Calculated properties

GeS2-II(110) surface, 7.9 Å thin film; PBEsol; calculated minimum direct energy gap: 1.947 eV
Al2O3, (0001) film, about 11 Å thick, with Y for the outermost Al; PBE; calculated minimum direct energy gap: 0.624 eV
GaP, (110) film, about 12 Å thick; HSE06@PBE; calculated minimum direct energy gap: 2.492 eV
ordered In0.5Ga0.5S [P63mc], 2D sheet, 2-layer stack; r²SCAN+D3(BJ); calculated minimum direct energy gap: 1.885 eV
Hf3S4Se2 [Cm]; HSE06@PBE; calculated minimum direct energy gap: 1.792 eV
AgNaO [I4/mmm]; PBE+D3; calculated minimum direct energy gap: 1.487 eV
ordered W0.5Mo0.5O3 [Pm], 2D sheet, 2-layer stack; HSE06@PBE; calculated minimum direct energy gap: 3.317 eV
Bi3SbTe6 [Pm], 2D sheet, 1L; HSE06@PBE; calculated minimum direct energy gap: 1.522 eV
LiBC [P63/mmc]; PBE0@PBE; calculated minimum direct energy gap: 2.509 eV
pyrite-type SnO2; PBEsol; calculated minimum direct energy gap: 1.006 eV; vs measured: SnO2 (P42/mnm): band gap 3.6 eV (300 K, optical)
MgTe, (10-10) surface slab, thickness of about 12 Å, with substitution of the outermost Te by Se; PBE+D3+SOC; calculated minimum direct energy gap: 2.328 eV
Al2PAs [Cm], (010) surface, 7.9 Å film; HSE06+D4; calculated minimum direct energy gap: 2.214 eV